1. (100) CuIn2AsTe2 surface (I-4m2, tetragonal), d_slab = 4.4 Å: HSE12 electron affinity 3.63 eV
2. Sr4Sn2Sb3P (Cm, monoclinic): DFT-LDA (remark: doubtful: it includes the strain energy of another functional's geometry) formation energy -0.82 eV per atom
3. YVO4 (I41/amd): GGA-PBEsol volume 13.1 Å³ per atom; vs expt.: volume 13.28 Å³/atom (diffraction)
4. (11-20) AgRu surface (R-3m, rhombohedral), d_slab = 6.8 Å: GGA-PBEsol calculated band gap 0.00 eV
5. Hf2AsP (P63/mmc, hexagonal): GGA-PBEsol bulk modulus 147 GPa
6. BaPdAg2Ga4 (R-3m), Li substituting for Pd, 1 in 4: GGA-PBEsol density of states within about 0.4 eV of the Fermi level 0.405 states/eV per atom
7. MgLa2CoC (P4/mmm, tetragonal), substitutional Fe impurity at the Co site, 1 out of 6: r2SCAN-L density of states within about 0.4 eV of the Fermi level 0.682 states/eV per atom
8. NbPt9Zn2 (P4/mmm), neutral Pt vacancy (site 4 of 4), 24-atom cell, from the pure elements: PET-OMat-S (machine-learned potential) formation energy 1.57 eV
9. (100) In4GaAs4Sb surface (I-4m2, tetragonal), d_slab = 6.5 Å: DFT-LDA ionization energy 4.74 eV
10. ScNi2Sb (P63/mmc, hexagonal): PET-OMat-S (machine-learned potential) lowest optical phonon at the zone centre (negative if imaginary) 81.61 cm⁻¹
11. RhZnSn (F-43m): PET-OMAD-S (machine-learned potential) formation energy -0.31 eV per atom
12. SnPt3S4Se4 (Cm, monoclinic), ultrathin sheet, 1 monolayer: rVV10 calculated smallest direct gap 1.082 eV
13. Mn2NiPd9Ga2 (Cmmm, orthorhombic), mid pair: r²SCAN (remark: doubtful) net spin moment of the cell 20.29 μB, interaction energy of the pair (negative for attraction) -0.239 eV
14. Mo2S2SeTe (Pm), sheet, 4 layers: r2SCAN+D3(BJ) (remark: doubtful) ionization energy 3.83 eV
15. Mg2PN3 (Cmc21), Ni substituting for P, 1 in 6: GGA-PBEsol calculated widest gap near the Fermi level 2.504 eV, calculated gap between filled and empty levels 0.183 eV; vs expt.: undoped Mg2PN3 (Cmc21): band gap 5.0 eV (powder, diffuse reflectance)
16. GeSi3C3Sn (C2), B substituting for C (site 4 of 4), 1 in 12: r²SCAN substitution energy 0.34 eV